MACE-MPA-0+D3(BJ) (machine-learned potential) run on CdCl2-type nickelous chloride, (0001) biaxial strain, ε∥ = -4.5%, ε⊥ = 0 finished: lowest ω_opt(Γ) (< 0 if imaginary) = 157.8 1/cm
WC run on WC-type MoN (P-6m2), +1.5% biaxial strain in the (0001) plane finished: DOS within ~0.2 eV of EF = 0.544 states/eV per atom, average Fermi velocity = 6.196 10⁵ m/s
PBEsol run on trigonal ordered ReSe0.25Te1.75 (P3m1), in the W4SeTe7 lattice (remark: doubtful) finished: DOS within ~0.4 eV of EF = 0.927 states/eV per atom, spin polarisation in the vicinity of the Fermi level = 2.40 %
PBE run on tetragonal NaLiB2O4 (I-4), external pressure of 6 GPa finished: volume = 7.8 Å3/atom
PBE0 run on rock-salt caesium chloride finished: calculated energy band gap = 6.82 eV [experiment: CsCl (Pm-3m): band gap 8.3 eV]
PBE run on monoclinic ordered CdSe0.375Te0.625 (Pm), -1.2% axial strain in the [010] direction finished: volume = 33.9 Å3/atom
PBEsol run on tetragonal CoAgCu6 (P4/mmm) (remark: doubtful) finished: DOS within ~0.2 eV of EF = 0.601 states/eV per atom, spin polarisation in the vicinity of the Fermi level = -57.77 %
PBE0@PBE run on orthorhombic Pb2LaNbO6 (Pmm2), under uniaxial strain of -3% in the [001] direction, other dimensions fixed finished: calculated Eg^dir = 3.820 eV